Simulation summary

We ran HSE06 on BaMgPH (P63mc) (-1% biaxial strain in the (0001) plane) and found that its theoretical bandgap energy is 1.84 eV.
We ran r²SCAN on T′-phase La2CuO4 and found that its density of states within about 0.2 eV of the Fermi energy is 0.107 states/eV per atom.
When Ba2ZrTiO6 (Fm-3m) is calculated with optB88-vdW, the volume is 14.1 Å3/atom.
We ran r2SCAN+rVV10 on CsRbNa2BrCl3 (Cm) (remark: doubtful: it includes the strain energy of another functional's geometry) and found that its E_form is -2.13 eV atom⁻¹.
We ran SevenNet-l3i5 (machine-learned potential) on Ti3FeIrGa3 (P-6) and found that its volume is 14.9 Å3/atom.
We ran r²SCAN on t-HfO2 and found that its mean clamped-ion dielectric constant is 4.729, its zero-frequency electronic refractive index (directional average) is 2.175 and its Δn (ne − no) is -0.109. Measurements on HfO2 (phase not stated) find an electronic permittivity of 4 (from refractive index squared) and a refractive index of 2.122 (at 589 nm).
We ran MACE-MPA-0 (machine-learned potential) on Cd6HgSe3Te4 (R3m) and found that its GH is 12.75 GPa, its Hill Young's modulus EH is 34.21 GPa, its second-order elastic constant C11 is 57.20 GPa, its second-order elastic constant C12 is 27.23 GPa, its second-order elastic constant C13 is 23.10 GPa and its second-order elastic constant C33 is 63.48 GPa.
When LiSnAs (R-3m) (ε_biax = -3% in the (10-10) plane) is calculated with LDA, the elastic strain energy is 11.35 meV atom⁻¹ and the average in-plane stress (tensile positive) is -2.819 GPa.
We ran PBEsol on CsO2Cl (C2/c) (remark: without LO-TO splitting) and found that its ω_max(Γ) is 856 cm^-1.
We ran r²SCAN on CaPbScIn (F-43m) and found that its volume is 26.2 Å3/atom.
We ran PBEsol on AgAu3In8 (Pm-3m) and found that its K0 is 65 GPa.
When CaGa2SiP3N (Cm) is calculated with PBEsol, the isotropic aggregate VS is 3.349 km/s and the Debye temperature from elastic constants is 423.2 K.
When ScZrMo4 (F-43m) is calculated with r²SCAN, the total EPC strength λ is 0.411 and the electron MFP at 300 K is 5.996 nm.
We ran PBEsol+D3(BJ) on RbNaAg2Se2 (P-3m1) and found that its E_form is -0.61 eV atom⁻¹.
When PdPtBr6 (R-3) is calculated with SG4, the volume is 24.3 Å3/atom.
We ran HSE06 on wurtzite BeO (P6_3mc) (-0.75% axial strain in the [0001] direction) and found that its theoretical minimum direct band gap is 9.556 eV. In experiments on unstrained BeO (wurtzite, P63mc), the band gap is 10.6 eV.
We ran r²SCAN on B2 NiMn (Pm-3m) (+3% uniaxial strain along [001]) and found that its volume is 12.5 Å3/atom. Measurements on unstrained NiMn (Pm-3m) find a volume of 13.23 Å³/atom (diffraction).
When K3NaH2O2Cl2 (Pm) is calculated with r²SCAN, the average distance d_avg from K to the 4 nearest atoms is 2.748 Å and the average distance d_avg from Na to the 4 nearest atoms is 2.487 Å.
We ran HSE06 on BaMg2Au2 (I4/mmm) and found that its K0 is 45 GPa.
When Cd2C3 (C2/m) is calculated with HSE06, the lowest zone-centre optic mode frequency (negative when imaginary) is 42.26 cm^-1.
When Zn4Cu2Ga (I4/mmm) is calculated with r²SCAN, the volume is 14.5 Å3/atom.
When Ni2PtCo (P4/mmm) is calculated with EAM (force field), the second-order elastic constant C44 is 96.61 GPa, the Hill-averaged Poisson ratio is 0.359, the speed of sound (longitudinal, polycrystalline) is 4.655 km/s, the isotropic aggregate VS is 2.184 km/s and the Debye temperature from elastic constants is 323.5 K.
We ran PBEsol on Mg4ZnS2Se3 (Imm2) (+1.5% (001) biaxial strain, out-of-plane dimension fixed) and found that its elastic strain energy is 3.774 meV atom⁻¹ and its average in-plane stress (tensile positive) is 1.638 GPa.
We ran PBEsol on CoNbO3 (R-3) and found that its largest single-site spin moment (m_max) is 1.844 μB.